crystal  symmetry  system  observed  functional  remark  result
TiAgGa  No. 194  -  -  r2SCAN  -  volume 16.3 Å³/atom
Ag2CoAl3  P3m1  -  -  EAM (force field)  doubtful: it relaxed to a cell whose proportions differ from the given one's by over 8%  elastic constant C44 24.72 GPa; Poisson's ratio (Hill average) 0.357; longitudinal speed of sound in a polycrystal 4.987 km/s; transverse speed of sound in a polycrystal 2.349 km/s; elastic Debye temperature 313.2 K
BaTi2O5  C2/m  -  -  HSE06  -  calculated smallest direct gap 3.884 eV
MgMnSe2  No. 115  -  -  PBEsol+DMFT  -  largest lasting moment of a d shell in the paramagnet 4.805 μB; largest instantaneous moment of a d shell 4.825 μB
Ag2CuSnTe4  No. 39  -  -  TASK  -  density of states within about 0.4 eV of the Fermi level 0.460 states/eV per atom
Li2SnI4  No. 1  ordering with P1 symmetry, 62% of pairs unlike  -  r2SCAN  doubtful: it includes the strain energy of another functional's geometry  energy relative to the C2/m order -2.780 meV/atom
CuAg2PCl6  No. 146  -  -  rev-vdW-DF2  -  formation energy -0.57 eV/atom
Rb2Pb2AsP  No. 160  lattice fixed to that of Cs2Pb2AsP  -  evGW0@r2SCAN  -  calculated band gap 0.42 eV
Pb3Ge2O7  R-3c  -  -  SevenNet-0 (machine-learned potential)  without LO-TO splitting  highest zone-center phonon 746 cm-1
SrEuAg2Cu2Ge4  C222  -  -  PBEsol  -  volume 19.0 Å³/atom
La3FeIn  No. 221  -  -  PBEsol+U  -  calculated band gap 0.00 eV
PbFBr  No. 12  -  PbFBr (P4/nmm): volume 22.10 Å³/atom (diffraction)  rev-vdW-DF2  -  volume 27.0 Å³/atom
Rn  Fm-3m  started as R-3m  -  r2SCAN+D3(BJ)  -  bulk modulus 3 GPa
Mn3Ge  No. 221  +3% [001] uniaxial strain  unstrained Mn3Ge (D0_19, P63/mmc): ordered moment 2.4 μB (for Mn, 77 K, composition Mn3.4Ge)  r2SCAN  -  density of states within about 0.2 eV of the Fermi level 0.609 states/eV per atom; mean Fermi velocity 2.868 10⁵ m/s; spin polarisation near the Fermi level -39.73 %; largest spin moment on one atom 3.113 μB
Sc5Ag4Al  P4/mmm  -  -  LDA  -  density of states within about 0.2 eV of the Fermi level 0.777 states/eV per atom; shear modulus (Hill average) 37.51 GPa; Young's modulus (Hill average) 99.83 GPa; elastic constant C11 125.3 GPa; elastic constant C12 84.66 GPa; elastic constant C13 85.30 GPa
Sn4Zn4S7Se  No. 156  -  -  HSE06  -  calculated band gap 0.00 eV